Computed values

Compound; Symmetry; System; Method; Remark; Theoretical band gap [eV]; experiment
Ga2AlN3; No. 9; -; DFT-HSE06; -; 3.83; Ga2AlN3 (alloy, P63mc): band gap = 4.09 eV (film, photoluminescence peak)
ordered In0.4Ga0.6As; No. 160; -; DFT-HSE06; -; 0.59; In0.4Ga0.6As (alloy, F-43m): band gap = 0.9 eV (polycrystal, direct, n-type, extrapolated to 0 K, optical absorption)
MoP; P63/mmc; +3% biaxial strain in the (10-10) plane; WC; -; 0.00; unstrained MoP (P-6m2): band gap = 0 eV (a metal, no gap)
PbSnSbBi; No. 160; at a pressure of 1.5 GPa; DFT-PBE; -; 0.00; -
WS2; No. 194; (0001) biaxial strain, ε = +1%; DFT-HSE06; -; 1.41; unstrained WS2 (2H, P63/mmc): band gap = 1.3 eV (bulk)
ordered Hf0.5Ti0.5O2; No. 115; at a pressure of 20 GPa; DFT-HSE06; -; 3.97; Hf0.5Ti0.5O2 (orthorhombic, Pbcn): optical gap = 3.42 eV (nanostructure, nanocrystalline sputtered film, allowed indirect transition, optical transmission)
Al2Ga3InN6; No. 156; -; HSE06@PBE; -; 2.16; -
ordered Sc0.25Al0.75N; No. 156; at a pressure of 16 GPa; DFT-HSE06; -; 4.34; -
PtRhO4; No. 47; -; DFT-r2SCAN; -; 0.00; -
ordered W0.5Mo0.5O3; No. 7; under +3.6% shear between [001] and [010]; DFT-r2SCAN; -; 1.95; -
InSbSe2Te; No. 160; keeping the BiSbSe2Te lattice; PBE+D3(BJ); -; 0.45; -
ordered Sc0.75In0.25N; No. 65; -; r2SCANh; -; 1.80; -
GeCO4; C2; -; RPBE; -; 2.63; -
zinc-blende ZnS; -; -; DFT-PBE; -; 2.02; band gap = 3.54 eV (β, 300 K)
InGaAsBi; No. 25; (100) biaxial strain, ε = -2.4%; DFT-PBE; -; 0.00; -
SrCaRu2O6; I-42m; +1% uniaxial strain along [100]; DFT-PBEsol; -; 0.00; -
SnO2; No. 70; -; WC; -; 2.04; SnO2 (P42/mnm): band gap = 3.5 eV (approximate)
TlPbI3; Pm-3m; -; HSEsol; -; 1.84; TlPbI3 (Cmcm): band gap = 2.25 eV (single crystal)
VTi3S8; No. 10; keeping the Hf3VS8 lattice; DFT (LDA); -; 0.00; -
GeSb2S4; -; two-dimensional crystal; DFT-HSE06; doubtful: the step to a band edge, which was taken from another method's bands, may not hold here; 0.56; -
LuGaO3; No. 146; keeping the GaScO3 lattice; DFT-PBEsol; doubtful; 3.42; -
Mg2AsCl; R3m; +3% biaxial strain in the (0001) plane, other dimensions held; LAK; -; 0.43; -
SnHf3Se8; No. 164; keeping the Hf3SnS8 lattice; DFT-PBE; -; 0.00; -
BaSrH4; P4/mmm; -; DFT-PBEsol; doubtful; 0.36; -